Calculated properties

With DFT-PBEsol, we obtain for Co4NbTa in P6_3mc (ISPIN = 1) a volume per atom of 12.2 Å³/atom.

With PET-OMat-S+D3(BJ) (machine-learned potential), we obtain for Al2As2In3P3 in R3m ((0001)-plane biaxial strain: -3.6%) a volume per atom of 23.2 Å³/atom.

With DFT-PBEsol, we obtain for Ca8Mg5Zn in Cmmm (at 1 GPa) a volume per atom of 29.9 Å³/atom.

Calculations on CoNb2O6 in C2/m with DFT-PBEsol yield a volume per atom of 12.0 Å³/atom. In experiments on CoNb2O6 (Pbcn), the volume is 11.32 Å³/atom (diffraction).

With PET-OMat-S (machine-learned potential), we obtain for HfPtRhZn in I-4m2 a volume per atom of 15.9 Å³/atom.

With WC, we obtain for B19 PtTi in Pmma a volume per atom of 15.2 Å³/atom. When PtTi (Pm-3m) is measured, the volume is 16.26 Å³/atom (diffraction).

Calculations on Hf3RhFe2Al3 in P-62m with DFT-r2SCAN yield a volume per atom of 15.8 Å³/atom.

With DFT-PBEsol, we obtain for AsTa in P-62m a volume per atom of 19.6 Å³/atom.

Calculations on As3Ga7N2P2 in R3m with PET-MAD-S 1.6 (machine-learned potential) yield a volume per atom of 18.6 Å³/atom.

With PET-MAD-S 1.6+D3(BJ) (machine-learned potential), we obtain for Fr2KI3 in P-3m1 (P3m1 order with 17% unlike pairs) a volume per atom of 53.8 Å³/atom.

Calculations on Ga2Ti3 in P4/mbm with HSE03 yield a volume per atom of 16.2 Å³/atom.

With MACE-MPA-0 (machine-learned potential), we obtain for Al2BaO6Zr in I-42m a volume per atom of 11.2 Å³/atom.

With DFT-r2SCAN, we obtain for La2NbO8Ta in P-1 a volume per atom of 13.8 Å³/atom.

With DFT-PBEsol, we obtain for Zr6CrSb2 in P-62m (-0.5% uniaxial strain along [1-100]) a volume per atom of 20.8 Å³/atom.

Calculations on rutile NbO2 with mBEEF yield a volume per atom of 11.7 Å³/atom. Experimentally, NbO2 (I41/a) has a volume of 11.69 Å³/atom (diffraction).

With DFT-r2SCAN, we obtain for Mg2NiAl in P63/mmc a volume per atom of 16.6 Å³/atom.